First-principles data

- Bi8SSe5Te6 (Pm): rev-vdW-DF2 density 7.546 g/cm³, mean distance to the nearest neighbour 3.022 Å, lattice constant a 7.411 Å, lattice constant b 4.278 Å, lattice constant c 20.03 Å, β of the conventional cell 97.11 °
- IrMn2PtSn2 (P-4m2): PBEsol+DMFT largest lasting moment of a d shell in the paramagnet 3.842 μB, largest instantaneous moment of a d shell 3.958 μB
- Li3MgO (R-3m): r2SCAN meta-GGA density of states within about 0.4 eV of the Fermi level 0.394 states/eV per atom
- BaIn5Y4 (P4/mmm): r2SCAN meta-GGA formation energy -0.60 eV per atom
- NiSi3Zr2 (Fmmm), titanium replacing zirconium (next to 2 Ni and 10 Si), substituted fraction x = 1/8: DFT (PBEsol) density of states within about 0.4 eV of the Fermi level 0.310 states/eV per atom
- FeNi3 (P63/mmc), ruthenium replacing iron, substituted fraction x = 1/6: r2SCAN meta-GGA density of states within about 0.4 eV of the Fermi level 0.704 states/eV per atom, spin polarisation near the Fermi level -56.87 %, net spin moment of the cell 30.55 μB, largest spin moment on one atom 3.216 μB
- Ti2IrAl8 (P4/mmm): HSE06 hybrid DFT volume 15.9 Å³ per atom
- BaBiCaCdP (Cmc21): DFT (PBEsol) volume 29.6 Å³ per atom
- Cs2K2HgSb2 (R-3m), (11-20) surface, 15.2 Å film: PBEsol+D3(BJ) (remark: doubtful: it includes the strain energy of another functional's geometry) surface energy 0.31 J/m²
- Hf2TaSi2, (100) film, about 14 Å thick (on the ordered crystal's own axes): HSE06 hybrid DFT work function 3.97 eV
- CuSScSe2Sr (Cmcm), (110) surface, 11.2 Å thick film: r2SCAN meta-GGA electron affinity 3.50 eV
- HfScZn2 (P4/mmm), (110) surface, 4.6 Å thick film: DFT (PBEsol) work function 3.70 eV
- AgCNO (P21/m), bromine replacing oxygen, substituted fraction x = 1/8: rev-vdW-DF2 (remark: doubtful: the cell isn't fully relaxed) net spin moment of the cell 0.980 μB, largest spin moment on one atom 0.209 μB
- InGaAl3Sb5 (R3m): DFT-LDA (remark: doubtful: it includes the strain energy of another functional's geometry) formation energy -0.11 eV per atom
- CdPb3S5Sn (Cm): HSE06 hybrid DFT computed widest gap near the Fermi level 0.825 eV, computed gap between filled and empty levels 0.825 eV
- Co3Fe2 (R-3m), (0001) surface, 10.1 Å thick film: r2SCAN meta-GGA (remark: not the ground state; doubtful: it includes the strain energy of another functional's geometry) surface energy 2.50 J/m²
- O8Rb (C2/m), (100) surface, 7.0 Å thick film: r2SCAN meta-GGA density of states within about 0.2 eV of the Fermi level 0.377 states/eV per atom
- AsSbSiZn (I212121): DFT (PBEsol) electron effective mass 0.05 electron masses
- InCuGa2O4 (C2/m), neutral Ga-on-Cu antisite, 32-atom cell: DFT (PBEsol) density of states within about 0.4 eV of the Fermi level 0.149 states/eV per atom
- Cd4SeTe4Zn (Cm), neutral tellurium vacancy defect (site 2 of 4), 30 atoms per supercell, pure elements as reference: SCAN+rVV10 (remark: doubtful: it includes the strain energy of another functional's geometry) formation energy 2.81 eV
- AgBi2FO3 (P21/m): r2SCAN meta-GGA lattice constant a 7.694 Å, lattice constant b 3.553 Å, lattice constant c 8.592 Å
- Ge2N4Sn (R3m): DFT (PBEsol) volume 11.1 Å³ per atom
- BiCuZn (F-43m): r²SCAN+SOC density of states within about 0.4 eV of the Fermi level 0.282 states/eV per atom
- L12 Al3U: r2SCAN meta-GGA (remark: not the ground state) volume 19.6 Å³ per atom; vs expt.: volume 19.23 Å³/atom (diffraction)
- CaMgIn (I4/mmm), neutral H interstitial, 30-atom cell, from the pure elements: DFT (PBEsol) formation energy -0.30 eV
- atokite (Pd3Sn), iron replacing palladium, substituted fraction x = 1/24: r2SCAN meta-GGA lattice constant a 3.998 Å, mean distance from the doped site to its 12 nearest neighbours 2.806 Å, change in volume per atom -0.304 %
- Ge2Si3C2 (Cm), neutral Ge vacancy (site 3 of 4), 42-atom cell: AM05 density of states within about 0.4 eV of the Fermi level 0.226 states/eV per atom
- Mo3V8 (C2/m): PET-MAD-S 1.6 (machine-learned potential) formation energy -0.12 eV per atom
- Cu3O8V2 (P-1), hafnium replacing vanadium, substituted fraction x = 1/4: DFT (PBEsol) (remark: doubtful: the cells may be in different spin or electronic states, so their differences needn't come from the stated change) density of states within about 0.4 eV of the Fermi level 0.336 states/eV per atom, largest spin moment on one atom 0.561 μB
- Al5MgSc4 (P4/mmm), (110) surface, 8.9 Å thick film: DFT-LDA work function 3.81 eV
- ordered HgS0.5Se0.5 (I-42d), arsenic replacing selenium, substituted fraction x = 1/10: SOGGA substitution energy 1.23 eV
- Ga2AlAsSe3 (Cm), Sn substituting for Al, 1 in 6: HSE06 hybrid DFT (remark: doubtful) substitution energy 2.48 eV